Simulation summary

Within PW91, La2ScAlO6 (I4/m) (+3% biaxial strain in the (001) plane) is found to have a calculated energy band gap of 3.78 eV. tetragonal CdSnO2 (P4/nmm) was studied in PBEsol+D3(BJ), where its calculated energy band gap equals 0.93 eV. Within HSEsol, tetragonal Ti5SiN8 (I-4) is found to have a calculated energy band gap of 2.11 eV. Within HSEsol, chalcopyrite-type zinc silicon diphosphide is found to have a calculated energy band gap of 1.97 eV. In the lab, ZnSiP2 (I-42d) shows a band gap of 2.1 eV (chalcopyrite, earlier experiments on single crystals). trigonal HgZn5S5Te (P3m1) was studied in PBE, where its calculated energy band gap equals 0.00 eV. rhombohedral bismuth iron oxide was studied in HSE06 (remark: not the ground state), where its calculated energy band gap equals 2.78 eV. Within PBE0@PBE, monoclinic Mg3ZnS4 (Cm) is found to have a calculated energy band gap of 4.70 eV. Within WC, NbTi3Si4 (Pmmm) is found to have a calculated energy band gap of 0.00 eV. trigonal InAlSeTe (P3m1) was studied in HSE06@PBE, where its calculated energy band gap equals 1.00 eV. hexagonal Zr3Si3N8 (P-6) (on the lattice of Ti3Si3N8) was studied in HSE06, where its calculated energy band gap equals 2.32 eV. Within GW (G0W0 from PBE), CdZnS2 (P-4m2) (-1.5% uniaxial strain along [100]) is found to have a calculated energy band gap of 2.16 eV. Within r²SCAN, an isolated sheet of VReS4 (+4.5% uniaxial strain along a shortest lattice vector, other dimensions held) is found to have a calculated energy band gap of 0.72 eV. B3 beryllium selenide (-1.2% uniaxial strain along [111]) was studied in HSE06, where its calculated energy band gap equals 3.38 eV. Measurements on unstrained BeSe (adamantine, F-43m) find a band gap of 4.3 eV (300 K). Within PBEsol, tetragonal LiSnC3 (P4mm) (on the lattice of LiSnO3) is found to have a calculated energy band gap of 0.00 eV. Within HSE06, tetragonal HgZnSiS4 (I-4) (on the lattice of HgZnSiSe4) is found to have a calculated energy band gap of 2.17 eV. Within HSE06, LaY4N5 (R-3m) (+2% biaxial strain in the (0001) plane, other dimensions held) is found to have a calculated energy band gap of 1.01 eV. Within HSE06@PBE, tetragonal Cs3RbCl4 (P4/mmm) is found to have a calculated energy band gap of 6.20 eV. rhombohedral CuAlTi2O6 (R3) (+2.4% biaxial strain in the (0001) plane, other dimensions held) was studied in AM05, where its calculated energy band gap equals 1.03 eV. rhombohedral Cs2HfBr3I3 (R3m) was studied in HSE06@PBE, where its calculated energy band gap equals 3.58 eV. In2Ga2As3Sb (R3m) (+1.5% uniaxial strain along [0001]) was studied in B3LYP, where its calculated energy band gap equals 0.00 eV. Within HSE06@PBE, zinc blende cadmium(II) telluride (+1.5% biaxial strain in the (001) plane) is found to have a calculated energy band gap of 1.24 eV. Measurements on unstrained CdTe (F-43m) find a band gap of 1.45 eV (bulk). Within PBE, R8 germanium is found to have a calculated energy band gap of 0.00 eV. Within PBEsol, trigonal Sn3SeTe2 (P-3m1) (on the lattice of Ge3SeTe2) is found to have a calculated energy band gap of 0.00 eV. Within PBE0@PBE, MgZn6O7 (C2/m) (+2.4% uniaxial strain along [010]) is found to have a calculated energy band gap of 3.74 eV.